First-principles data

At the GFN1-xTB (tight binding) level, Al₂PAs in #160 (+1% equibiaxial strain in (0001), other strain components zero) shows an energy relative to the unstrained cell of 2.184 meV/atom and a mean in-plane stress, positive in tension of 1.586 GPa.

According to GGA-PBE, TaMo₇ in #12 (under an applied pressure of 8 GPa) has a density of states within about 0.2 eV of the Fermi level of 0.549 states/eV per atom.

According to r²SCAN, K₅AgSe₃ in #189 has a formation energy of -1.01 eV/atom.

According to GGA-PBEsol, Cs₂ZrF₆ (caesium hexafluorozirconate) in #164 has a volume of 19.3 Å³/atom. Measurements on it find a volume of 19.81 Å³/atom (diffraction).

According to r²SCAN, SnAlAsSe in #123 has a density of states within about 0.2 eV of the Fermi level of 0.232 states/eV per atom and a mean Fermi velocity of 10.36 10⁵ m/s.

According to GGA-PBE, Sn₃PtS₈ in #166 has a bulk modulus of 40 GPa.

At the SevenNet-l3i5 (machine-learned potential) level, GaAlN2 in P3m1 shows an elastic constant C44 of 91.44 GPa, a Poisson's ratio (Hill average) of 0.261, a Vickers hardness (empirical estimate) of 15.60 GPa, a longitudinal speed of sound in a polycrystal of 8.297 km/s, a transverse speed of sound in a polycrystal of 4.720 km/s and an elastic Debye temperature of 698.9 K.

At the GGA-PBEsol level, Au2Mg in I4/mmm shows an elastic constant C13 of 109.2 GPa, an elastic constant C33 of 175.9 GPa, an elastic constant C44 of 52.35 GPa and a Poisson's ratio (Hill average) of 0.417.